Simulation summary

## Ru$_{6}$LaLuSi$_{4}$ in P6/mmm, #191, -2% (0001) biaxial strain
DFT (r2SCAN) results
volume: 16 Å³/atom

## NiTiGe$_{2}$Si$_{2}$ in C2, #5, at 5 GPa
DFT (PBEsol) results
volume: 14 Å³/atom

## TiZrSnBaO$_{6}$ in F-43m, #216
MACE-MPA-0 (machine-learned potential) results
volume: 14 Å³/atom

## Pb5STe4 in I4/mmm
DFT (PBE) results
volume: 34 Å³/atom

## AlYLa$_{2}$O$_{6}$ in R-3, #148
SevenNet-0+D3(BJ) (machine-learned potential) results
volume: 13 Å³/atom

## LiPdGa2 in Pm-3m
DFT (r2SCAN) results
volume: 15 Å³/atom
experimental value: LiPdGa2 (Fm-3m): volume = 13.87 Å³/atom (diffraction)

## ordered Hg$_{0.25}$Mg$_{0.75}$S in Cm, #8
DFT (PBE) results
volume: 24 Å³/atom

## 2H-copper scandium oxide in P6$_{3}$/mmc, #194
MACE-MPA-0 (machine-learned potential) results
volume: 13 Å³/atom
experimental value: volume = 12.78 Å³/atom (11 K, diffraction)

## rock salt gallium antimonide
DFT (PBEsol) results
volume: 23 Å³/atom

## rock salt zinc(II) oxide, -1% (111) biaxial strain
rigid-ion Morse (force field) results
volume: 9 Å³/atom
experimental value: unstrained ZnO (P63mc): volume = 11.90 Å³/atom (293 K, diffraction)

## zinc blende gallium bismuthide
PBE+D3 results
volume: 33 Å³/atom

## LiOH in P4/nmm, +2% biaxial strain in the (001) plane
rev-vdW-DF2 results
remark: doubtful: two programs disagree under rev-vdW-DF2
volume: 9 Å³/atom
experimental value: unstrained LiOH (P4/nmm): volume = 9.08 Å³/atom (diffraction)